Calculated properties

According to DFT-LDA, NaAgSc2Se4 in No. 123 has a density of states within about 0.4 eV of the Fermi energy of 0.234 states/eV per atom.

At the DFT (PBE) level, a neutral O monovacancy (3-fold site) in a sheet of MgH4ZnO4 (relative to the pure elements, supercell of 20 atoms) shows a defect formation enthalpy ΔHf of 3.74 eV.

At the LAK level, Al3As2Bi (100) in No. 119 (10.4-Å-thick slab) shows a computed smallest valence-to-conduction band gap at the same k-point of 1.159 eV.

According to DFT-LDA, a nanosheet of Sn2Pt2Se5S3 has a computed energy gap of 0.67 eV.

At the r2SCAN meta-GGA level, MgCuP in No. 62 shows a lattice parameter along the a axis of 6.487 Å, a b lattice parameter of 3.819 Å and a cell length c of 7.086 Å. Experiment gives it a = 6.532, b = 3.835, c = 7.17 Å (X-ray diffraction, on the paper's own axes).

According to DFT (PBEsol), a neutral Ga-on-As antisite (next to 4 In) in In2GaAsSb2 in Pm (24-atom cell, from the pure elements) (remark: doubtful: it includes the strain energy of another functional's geometry) has a defect formation enthalpy ΔHf of 1.39 eV.

According to DFT (PBEsol), a neutral W vacancy in WB4 in Immm (under +1.5% of biaxial strain in the (001) plane, 40-atom cell) has an average nearest-neighbor outward relaxation at the defect site of -0.057 Å and a largest atomic shift in the host crystal of 0.083 Å.

According to DFT (PBE), ScGaAlN3 in No. 156 has a lattice parameter along the a axis of 3.284 Å and a cell length c of 15.84 Å.

According to DFT-LDA, the (010) surface of monoclinic HfO2 in P21/c (5.1 Å film) has a surface energy per unit area of 2.99 J/m^2.

At the DFT (PBE) level, a Mn dopant on a Fe site in L12 Fe3Pt (x_Mn = 16.7%) shows a density of states within about 0.4 eV of the Fermi energy of 1.190 states/eV per atom, a spin polarization ratio near the Fermi energy of -24.84 %, a total spin magnetic moment of the cell of 16.68 μB and a maximum spin magnetic moment on a single atom of 2.922 μB.

According to RPBE, NaLi6Sc (10-10) in No. 166 (7.2-Å-thick slab) (remark: doubtful: it includes the strain energy of another functional's geometry) has a surface energy per unit area of 0.50 J/m^2.

At the PBE+D3(BJ) level, a nanosheet of Sb2S3 in No. 12 (1L nanosheet) shows a computed smallest valence-to-conduction band gap at the same k-point of 1.387 eV. Experimentally, bulk Sb2S3 (Pnma) has a smallest direct gap of 1.72 eV (single crystal, direct, optical absorption).